DFT results

With DFT (PBEsol), we obtain for MoWSe3S in No. 156 (remark: doubtful: it includes the strain energy of another functional's geometry) a ΔHf of -0.7 eV/atom.

With GLLB-SC, we obtain for rutile stannic oxide (+1.5% equibiaxial strain in (110), other strain components zero) a mh* (harmonic average over directions) of 1.612 mₑ.

With DFT (PBEsol), we obtain for lithium arsenide in No. 194 a volume of 16 Å^3/atom. Measurements on Li3As (P63/mmc) find a volume of 16.27 Å³/atom (diffraction).

With r2SCAN+rVV10, we obtain for RuCu in Cmmm a density of electronic states g(E) within roughly 0.2 eV on either side of the Fermi level of 1.227 states/eV per atom and an avg. Fermi velocity vF of 3.780 10⁵ m/s.

Calculations on WHfO5 in No. 31 (+1% isotropic strain within the (010) plane) with DFT (PBE) yield a calculated smallest valence-to-conduction band gap at the same k-point of 0.766 eV.

Calculations on Pb5Si3C2 in No. 8 with r2SCAN meta-GGA yield a ρ of 8.026 g/cc, a mean nearest-neighbor separation of 2.355 Å, a length of lattice vector a of 21.26 Å, a length of lattice vector b of 3.246 Å, a unit-cell parameter c of 6.862 Å and an interaxial angle β in the conventional cell of 90.41 deg.

Calculations on cubic Laves phase Al2Lu in No. 227 with SCAN yield a volume of 19 Å^3/atom.

With vdW-DF-cx, we obtain for BST50 in No. 25 (uniaxially strained by +1.5% along [100]) (remark: doubtful) a mh* (harmonic average over directions) of 1.152 mₑ.

With DFT (PBEsol), we obtain for PtPdZn2 in Pmmm (+2% biaxial strain in the (001) plane, other dimensions held) a DOS at EF of 0.206 states/eV per atom, an avg. Fermi velocity vF of 10.88 10⁵ m/s, a total energy per atom referenced to zero strain of 13.12 meV per atom and a direction-averaged in-plane stress σip (positive for tension) of 7.456 GPa.

With GFN1-xTB (tight binding), we obtain for MoW2NbS8 in No. 156 (+2% isotropic strain within the (0001) plane) a density of electronic states g(E) within roughly 0.4 eV on either side of the Fermi level of 0.258 states/eV per atom, a total energy per atom referenced to zero strain of 8.470 meV per atom and a direction-averaged in-plane stress σip (positive for tension) of 3.782 GPa.

With MACE-MPA-0 (machine-learned potential), we obtain for B3InP4 in No. 115 (remark: without LO-TO splitting) an ω_max(Γ) of 525 cm⁻¹.

With SevenNet-0+D3(BJ) (machine-learned potential), we obtain for scandium aluminate in No. 161 a ΔHf of -3.4 eV/atom.

Calculations on chromium tantalate in No. 65 (same cell size and shape as CrVO4) with DFT (PBE) yield a density of electronic states g(E) within roughly 0.2 eV on either side of the Fermi level of 0.191 states/eV per atom, a spin polarization P close to the Fermi level of 70.40 % and a highest spin magnetic moment among all atomic sites of 2.626 μB.

With r2SCAN meta-GGA, we obtain for Nb3Mn3YGe6 in No. 183 (+1.6% equibiaxial strain in (0001), other strain components zero) a density of electronic states g(E) within roughly 0.4 eV on either side of the Fermi level of 0.563 states/eV per atom, a spin polarization P close to the Fermi level of -10.82 % and a highest spin magnetic moment among all atomic sites of 3.026 μB.

With DFT-LDA, we obtain for Ga5AlN6 in R3 a calculated smallest valence-to-conduction band gap at the same k-point of 2.242 eV.

With DFT (PBEsol), we obtain for alpha-copper indium diselenide (under an applied pressure of 3 GPa) a relative volume change of -4.202 %.

With PBE+D3(BJ), we obtain for Sn2InAg5 in No. 25 (under an applied pressure of 4 GPa) a density of electronic states g(E) within roughly 0.2 eV on either side of the Fermi level of 0.274 states/eV per atom.

With HSE06@PBE, we obtain for SnGe2O6 in No. 21 a calculated smallest valence-to-conduction band gap at the same k-point of 4.371 eV.

Calculations on Cd4Cu5Co3Sr3 in No. 186 with DFT (PBE) yield a length of lattice vector a of 9.344 Å and a unit-cell parameter c of 7.845 Å.

With r2SCAN+rVV10, we obtain for Ca3GeS in No. 74 (uniaxially strained by -4.5% along [010]) a total energy per atom referenced to zero strain of 9.966 meV per atom and a stress along the uniaxial loading direction (positive for tension) of -2.670 GPa.

With DFT (PBEsol), we obtain for GaScN2 in No. 156 a volume of 13 Å^3/atom.

With PBE+D4, we obtain for zincblende indium(III) phosphide (+2% isotropic strain within the (001) plane) a me* of 0.04 mₑ. Experiment gives unstrained InP (F-43m) an electron mass of 0.077 m_e (at Γ).

Calculations on Cr4AlCuS8 in No. 216 with PBE0 yield a calculated bandgap energy of 2.3 eV.

With HSE06 hybrid DFT, we obtain for TiSnPb2O6 in No. 25 a calculated smallest valence-to-conduction band gap at the same k-point of 3.096 eV.

Calculations on TiZrHfN3 in No. 156 (+3% isotropic strain within the (0001) plane) with revPBE (remark: doubtful: the k-mesh, or the interpolation on it, may be too coarse) yield a density of electronic states g(E) within roughly 0.2 eV on either side of the Fermi level of 0.357 states/eV per atom.

Calculations on α-gallium(III) nitride (uniaxially strained by -0.5% along [0001]) with HSE06@PBE yield a calculated smallest valence-to-conduction band gap at the same k-point of 3.245 eV. Measurements on unstrained GaN (P63mc) find a band gap of 3.5 eV (bulk).

Calculations on AlIn2NAs2 in No. 44 (applied [001]–[010] shear of +3.6%) with r2SCAN meta-GGA yield a mean nearest-neighbor separation of 2.325 Å, a minimum distance from In to its nearest neighbors of 2.294 Å and a d_max from In to its first coordination shell of 2.592 Å.

Calculations on Mo3Sb2 in No. 166 (under an applied pressure of 3 GPa) with DFT (PBE) yield a volume of 19 Å^3/atom.

Calculations on magnesium sulphide in No. 186 (-1% isotropic strain within the (0001) plane) with DFT (PBEsol) yield a length of lattice vector a of 3.963 Å, a unit-cell parameter c of 26.25 Å, a ρ of 2.098 g/cc, a mean nearest-neighbor separation of 2.436 Å, a minimum distance from Mg to its nearest neighbors of 2.433 Å and a d_max from Mg to its first coordination shell of 2.447 Å. Experiment gives unstrained MgS (cubic, Fm-3m) a density of 2.68 g/cm³ (theoretical density).

Calculations on SnGe3S4 in No. 12 (-2% isotropic strain within the (001) plane) with PBE0 yield a calculated bandgap energy of 0.0 eV. In the lab, Ge0.75Sn0.25S (Pnma) shows a band gap of 1.4 eV (nanostructure, diffuse reflectance).

Calculations on In4PAsSb2 in No. 8 with revTPSS (remark: doubtful: it includes the strain energy of another functional's geometry) yield a ΔHf of -0.1 eV/atom.

Calculations on InGaO3 in R3c (+1.6% uniaxial strain along [11-20]) with r2SCAN meta-GGA (remark: without LO-TO splitting) yield an ω_max(Γ) of 651 cm⁻¹.